Computed values

Compound, Space group, System, Theory, Remark, Result, experimental value
orthorhombic Ir3 Ru1, Cmmm, -, PET-OMAD-S (machine-learned potential), -, formation energy -0.01 eV per atom, -
SrHN, I4mm, -, r2SCAN, -, electron effective mass 0.32 electron masses, -
monoclinic In1 N6 Sc2 Y3, C2/m, -, r2SCAN+D3(BJ)-ATM, -, lowest optical phonon at the zone centre (negative if imaginary) 59.44 cm⁻¹, -
rhombohedral Al1 Ga3 In1 Sb5, R3m, under biaxial strain of +1% in the (0001) plane, HISS, -, calculated band gap 0.77 eV, -
NiAu2Zn, P4/mmm, -, PBEsol, -, elastic Debye temperature 258.8 K, -
RbK2Cu3Cl6, C2/m, -, optB88-vdW, -, volume 36.4 Å³ per atom, -
tetragonal Mn1 Si4, I4/mmm, -, v2-sregTM, -, magnetic moment 0.20 μB per atom, -
monoclinic O8 Si1 Sn3, C2, -, r2SCAN, -, mean electronic relative permittivity 2.485; long-wavelength refractive index (mean over directions) 1.576, -
cubic Ni1 Sn2, Fm-3m, -, LDA, doubtful, density of states within about 0.4 eV of the Fermi level 0.358 states/eV per atom, -
cubic Co2 Si1, Fm-3m, under biaxial strain of +1% in the (001) plane, HSE06, -, volume 11.9 Å³ per atom, unstrained Co2 Si1 (Pnma): volume 10.89 Å³/atom (diffraction)
cubic S1 Se1 Ta6, Pm-3, -, SevenNet-l3i5 (machine-learned potential), -, bulk modulus 220 GPa, -
Zr2InN, R3m, -, MACE-MPA-0 (machine-learned potential), -, shear modulus (Hill average) 66.87 GPa; Young's modulus (Hill average) 173.7 GPa; elastic constant C11 229.3 GPa; elastic constant C12 92.18 GPa; elastic constant C13 101.7 GPa; elastic constant C33 249.0 GPa, -
rhombohedral Ca1 Mg2 O8 P2, R-3, -, r2SCAN+D4, -, hole mass (harmonic mean over directions) 3.317 m_e, -
WC-type ZrS, -, "ε_biax = +2% in the (10-10) plane, all other strains zero", HISS, without LO-TO splitting, highest zone-center phonon 322 cm⁻¹, -
orthorhombic As4 Cd1 Mg1, F222, -, PET-OMAD-S (machine-learned potential), -, bulk modulus 38 GPa, -
orthorhombic In1 O4 Ta1, Cmmm, "[010], [100] shear strain component = +4.5%", HSE06, -, calculated smallest direct gap 4.172 eV, -